Calculated properties

Calculations on Sr2Ni3Sb2O12 (space group C2/m) with r2SCAN yield a magnetic moment of 0.0 μ_B/atom. With r2SCAN, we obtain for Yb3Ag4 (space group R-3) a magnetic moment of 0.0 μ_B/atom. Calculations on NaMnMoN3 (space group Cc) with HSE06 yield a V/N of 14 Å^3/atom. Calculations on Bi2ScO4Cl (space group P4/mmm) with r2SCAN+rVV10 yield a mass per unit volume of 7.53 g/cc, a decomposition energy (negative if stable) of 8 meV per atom and an atomization energy per atom of 4.96 eV/atom. Calculations on NpOs2Al (space group Fm-3m) with r2SCAN yield a bulk modulus K of 212 GPa. With r2SCAN, we obtain for SrBeNCl (space group Cmce) a shear modulus μ of 40 GPa and an elastic modulus (E) of 99 GPa. With PBE, we obtain for LaMnSi2 (space group Cmcm) a largest local moment of 1.87 Bohr magnetons, a spontaneous magnetization of 0.30 T, an absolute value of the spin polarization at EF of 15 % and an energy by which FM order is favored over the best competing order of 1 meV per magnetic atom. Experiment gives LaMnSi2 (Cmcm) an ordered moment of 2.07 μB (for Mn, give or take 0.19, at 2 K, by neutron diffraction, on a powder) and a net moment of 0.45 μB/atom (extrapolated to infinite field, at 4.2 K, by magnetic measurements, on a polycrystal). With PBE, we obtain for Rb3AlF6 (space group Fm-3m) a V/N of 18 Å^3/atom. With PBE, we obtain for KSnSb (space group P63mc) a mass per unit volume of 4.09 g/cc and an atomization energy per atom of 2.59 eV/atom. Calculations on La2MgBeO5 (space group Imma) with r2SCAN yield a mass per unit volume of 5.99 g/cc, a decomposition energy (negative if stable) of 46 meV per atom and an atomization energy per atom of 6.39 eV/atom. Calculations on BaMgAsH (space group Pmn21) with HSE06 yield a calculated min. direct gap of 2.63 eV. With r2SCAN+rVV10, we obtain for NaTl2YCl6 (space group R-3) a magnetic moment of 0.0 μ_B/atom. With PBE, we obtain for KNa2CuO2 (space group I4mm) a V/N of 18 Å^3/atom. Calculations on MgBeZnAs2 (space group P3m1) with r2SCAN yield a mass per unit volume of 4.69 g/cc, a decomposition energy (negative if stable) of 50 meV per atom and an atomization energy per atom of 2.93 eV/atom. Calculations on H4P3O2Cl7 (space group P1) with r2SCAN+rVV10 yield a V/N of 22 Å^3/atom. Calculations on SrMnTc2O6 (space group Pmn21) with r2SCAN+U yield a V/N of 12 Å^3/atom. Calculations on Nb2Ru5SnB2 (space group P4/mbm) with PBE yield a shear modulus μ of 131 GPa and an elastic modulus (E) of 335 GPa. Calculations on Cr2S3 (space group R-3c) with HSE06 yield a V/N of 17 Å^3/atom. With r2SCAN, we obtain for CuCr2S3Cl (space group R-3m) a V/N of 18 Å^3/atom. With the learned potential PET-OMATPES, at its own relaxed structure and not DFT's, we obtain for Ba2Fe6Cu3As7 (space group Imm2) a V0 (MLIP-relaxed structure) of 19.12 Å^3/atom, a formation energy ΔEf with structures relaxed and evaluated by a machine-learned interatomic potential of -0.301 eV/atom and a ML-potential decomposition energy (negative if stable, all structures relaxed with the same potential) of 78 meV per atom. Calculations on AgInGeS4 (space group I-4) with r2SCAN+rVV10 yield a V/N of 23 Å^3/atom. Calculations on Ta3Mo2C4 (space group P-3m1) (NSP calculation) with r2SCAN yield an E_form of -0.5 eV/atom. With r2SCAN, we obtain for LaNi3Rh2 (space group P6/mmm) a mass per unit volume of 9.33 g/cc, a decomposition energy (negative if stable) of 109 meV per atom, an atomization energy per atom of 5.05 eV/atom and a N(EF) of 0.82 per eV per atom. Calculations on Ba(OH)2·H2O (space group Cm) with r2SCAN+rVV10 yield a calculated Eg of 4.6 eV.